| crystal | symmetry | system | method | calculated band gap [eV] | experiment |
|---|---|---|---|---|---|
| Na4SO5 | I4, tetragonal | - | DSH | 6.39 | - |
| CdPb4S2Se3 | R-3m, rhombohedral | - | HSE12s+SOC | 0.41 | - |
| In2AlN2As | P3m1 | +2% biaxial strain in the (0001) plane, other dimensions held | hybrid DFT (HSE06) | 0.00 | - |
| PdNiLa4N4 | Cmmm, orthorhombic | +1.2% biaxial strain in the (001) plane | DFT (PBEsol) | 0.00 | - |
| hashemite (barium chromate) | - | - | hybrid DFT (HSE06) | 4.20 | optical gap = 2.63 eV (at an unstated temperature) |
| InPdTi6 | Pm-3, cubic | at 1.5 GPa | HISS | 0.00 | - |
| SnZnP14 | Pnma, orthorhombic | - | r2SCAN0 | 2.74 | band gap = 1.6 eV |
| Pb4S3Te | C2/m | -0.75% uniaxial strain along [100] | hybrid DFT (HSE06) | 0.90 | - |
| PtSn2VSe8 | P-3m1, trigonal | - | r2SCAN+SOC | 0.00 | - |
| Ir3P2 | P-4m2, tetragonal | - | hybrid DFT (HSE06) | 0.00 | - |
| Pb3Hg3S2Se4 | Cm | - | DFT (PBEsol) | 0.32 | - |
| ZnH12TeO9 | R3 | at 3 GPa | DSH | 7.68 | - |
| Cs3SO4H | P-43m | +2% uniaxial strain along [111] | DD-PBE0 | 5.56 | - |
| KHgH3 | Pm-3m | - | SCAN | 0.00 | - |
| K2NiF4-type rubidium tetrafluorozincate | I4/mmm, tetragonal | - | BLYP | 4.58 | - |
| SrSbAsO6 | P-31m, trigonal | - | evGW0@PBEsol | 5.49 | - |
| BiScO3 | Cc, monoclinic | at 5 GPa | AM05 | 2.59 | - |
| Ge3AsO4F3 | P1, triclinic | - | hybrid DFT (HSE06) | 4.87 | - |
| Mg3CdF8 | Cmmm | +3% biaxial strain in the (100) plane | DFT (r2SCAN) | 5.58 | - |
| C8H8N4O2 | P21/c | at 2 GPa | HSE06+D3 | 5.56 | - |
| Sn2Co3Ti2 | R3m, rhombohedral | - | BEEF-vdW | 0.00 | - |
| Hg5Zn3Se4Te4 | Cm, monoclinic | Cm order with 58% unlike pairs | hybrid DFT (HSE06) | 0.18 | - |
| CuC2N3 | Cmcm | +2.4% shear strain between [001] and [100] | DD-RSH-CAM | 4.59 | - |
| Ta4VMn5 | P4/mmm | +2% biaxial strain in the (001) plane, other dimensions held | DFT (LDA) | 0.00 | - |